Simulation summary

CdHgTe2 (P3m1), (11-20) surface, 4.6 Å film | DFT (PBEsol) | surface formation energy 0.2 J/m2
nickel monosulfide (#164), neutral sulfur-on-nickel antisite (SNi), 36-atom supercell, S-rich conditions | DFT (PBE) | defect formation enthalpy ΔHf 2.4 eV
rutile (titania), (110)-oriented surface, t_film = 9.7 Å | DFT (r2SCAN) | conduction band minimum below the vacuum level 6.0 eV; vs experimental value: TiO2 (rutile, P42/mnm): electron affinity = 4 eV (single crystal, derived from Au barrier height, assuming effective mass 9 m0, Au Schottky barrier)
Au2RbCs5Ge8 (#6) | MACE-MPA-0 (machine-learned potential) | enthalpy of formation -0.3 eV/atom
ordered Ga0.8Al0.2As (#44), neutral vacancy on the arsenic sublattice (VAs) (next to 1 Al and 3 Ga), 30-atom cell, chemical potentials of the pure elements | DFT (LDA) (remark: doubtful: it includes the strain energy of another functional's geometry) | defect formation enthalpy ΔHf 3.7 eV
body-centered cubic metallic lithium(110), t_film = 7.3 Å | DFT (r2SCAN) | electronic density of states near the Fermi level (within about 0.2 eV) 0.479 states/eV per atom
BiSb3Se3Te3 (#6), ultrathin sheet, 3 ML | HSE06@PBE | computed minimum direct band gap 0.318 eV
ScNaCs2I6(110) (#225), t_film = 16.8 Å | DFT (PBEsol) | average nearest-neighbor distance ⟨dNN⟩ 3.094 Å | z_max − z_min of the slab's atomic positions 16.34 Å | smallest interatomic separation 2.761 Å
SnGeTe3Se, ultrathin sheet | DFT (PBE) | electronic density of states near the Fermi level (within about 0.4 eV) 0.620 states/eV per atom
AlIn5As6 (#8), neutral interstitial aluminum (Al_i), 36 atoms/cell | DFT (PBEsol) | largest host-atom relaxation distance 0.115 Å
IrRu (#12) | DFT (r2SCAN) | electronic density of states near the Fermi level (within about 0.2 eV) 0.860 states/eV per atom | average electron speed at the Fermi level 6.853 10⁵ m/s
ordered Zr0.5Ti0.5Se2, ultrathin sheet | DFT (LDA) | computed energy gap between occupied and unoccupied states 0.000 eV
TaSi3C4 (#156) | GFN1-xTB (tight binding) | electronic density of states near the Fermi level (within about 0.4 eV) 0.316 states/eV per atom
Zn2CaSi2 (#44), neutral vacancy on the silicon sublattice (VSi) (4-fold site), 25-atom cell, chemical potentials of the pure elements | DFT (PBE) | defect formation enthalpy ΔHf 0.5 eV
Pt5La (#191) | DFT (PBE) | cell volume per atom 19 Å³ per atom; vs experimental value: volume = 18.42 Å³/atom (diffraction)
AlNb4TiC2 (#187), cadmium at the aluminum position (CdAl), 1-in-4 replacement | DFT (PBEsol) (remark: doubtful: the cells may differ in a second way, such as a distortion that only some of them made, so their differences needn't come from the stated change) | cell length a 3.079 Å | cell parameter along the c axis 14.32 Å | volumetric strain based on volume per atom 1.165 %